DFT results

revPBE+D3(BJ) gives chalcopyrite GaAgSe₂ a calculated lowest direct bandgap of 0.348 eV. In the lab, GaAgSe2 (I-42d) shows a band gap of 1.7 eV (optical absorption edge).

HSE06@PBE gives ordered Cd₀.₈Hg₀.₂Te [Imm2] a calculated lowest direct bandgap of 1.107 eV. Experimentally, Cd0.8Hg0.2Te (alloy, F-43m) has a band gap of 1.05 eV (300 K, optical transmission).

PBE gives GaYN₂ [P3m1] (+1.2% biaxial strain in the (0001) plane) a calculated lowest direct bandgap of 0.876 eV.

HSE06@PBE gives Al₃GaZn₂O₈ [Cm] (-2% uniaxial strain along [001]) a calculated lowest direct bandgap of 4.035 eV.

HSE06 predicts that ScTlS₂ [P6₃/mmc] (-1% biaxial strain in the (0001) plane) has a calculated lowest direct bandgap of 2.641 eV.

PBE predicts that TiSiO₄ [Cmmm] has a calculated lowest direct bandgap of 1.119 eV.

GW (G₀W₀@PBE) predicts that CuPt-ordered GaAlAs2 [R3m] (+1.2% uniaxial strain along [0001]) has a calculated lowest direct bandgap of 1.653 eV.

HSE06 predicts that TaScO₄ [Pnc2] has a calculated lowest direct bandgap of 5.188 eV.

r2SCAN predicts that wurtzite CdSe (-1.2% biaxial strain in the (0001) plane) has a calculated lowest direct bandgap of 1.067 eV. In the lab, unstrained CdSe (hexagonal, P63mc) shows a band gap of 1.74 eV.

revPBE predicts that zinc-blende GaAs (-1.5% uniaxial strain along [111]) (remark: doubtful: the gap is so narrow that the bands may be crossed or inverted) has a calculated lowest direct bandgap of 0.108 eV. Measurements on unstrained GaAs (sphalerite, F-43m) find a band gap of 1.42 eV (298 K).

HSE06@PBE predicts that berlinite AlPO₄ has a calculated lowest direct bandgap of 7.573 eV.

HSE06@PBE predicts that Mg4Se3Te [Cm] has a calculated lowest direct bandgap of 2.821 eV.

GW (G₀W₀@LDA) predicts that Au₃CsSe₂ [P3̄m1] has a calculated lowest direct bandgap of 3.318 eV.

PBE+D3(BJ) gives Ge₂SiN₄ [Cc] a calculated lowest direct bandgap of 2.758 eV.

PBE predicts that a 2D sheet of SnO (+2% biaxial strain in its plane) has a calculated lowest direct bandgap of 2.759 eV.

HSE06@PBE predicts that Bi₂SrO₆ [P3̄1m] (+3% uniaxial strain along [0001]) has a calculated lowest direct bandgap of 2.954 eV.

PBE predicts that NbScSr₂O₆ [Amm2] has a calculated lowest direct bandgap of 1.849 eV.

GW (G₀W₀@PBEsol) predicts that ordered Cd₀.₅Zn₀.₅S [R3m] has a calculated lowest direct bandgap of 2.346 eV.

PBE gives TiO₂-II [Pbcn] a calculated lowest direct bandgap of 2.675 eV. Experimentally, TiO2 (anatase, I41/amd) has a smallest direct gap of 3.98 eV (experiment quoted from earlier work).

LDA predicts that 3R-MoSSe [R3m] has a calculated lowest direct bandgap of 1.720 eV.

HSE06+D4 predicts that delafossite InAgO₂ (-3.6% biaxial strain in the (10-10) plane) has a calculated lowest direct bandgap of 2.853 eV. In experiments on unstrained InAgO2 (3-layer polytype, R-3m), the smallest direct gap is 3.0 eV (powder, diffuse reflectance).

HSE06@PBE predicts that WCa₂TeO₈ [I4̄] (-3% biaxial strain in the (100) plane) has a calculated lowest direct bandgap of 4.763 eV.

r2SCAN gives ordered Sn₀.₅Si₀.₅O₂ [Pnc2] (+1.12% shear strain between [001] and [010]) a calculated lowest direct bandgap of 2.893 eV.

HSE06@PBE gives SnSi7C8 [P3m1] (+6.75% shear strain between [11-20] and [0001]) a calculated lowest direct bandgap of 3.237 eV.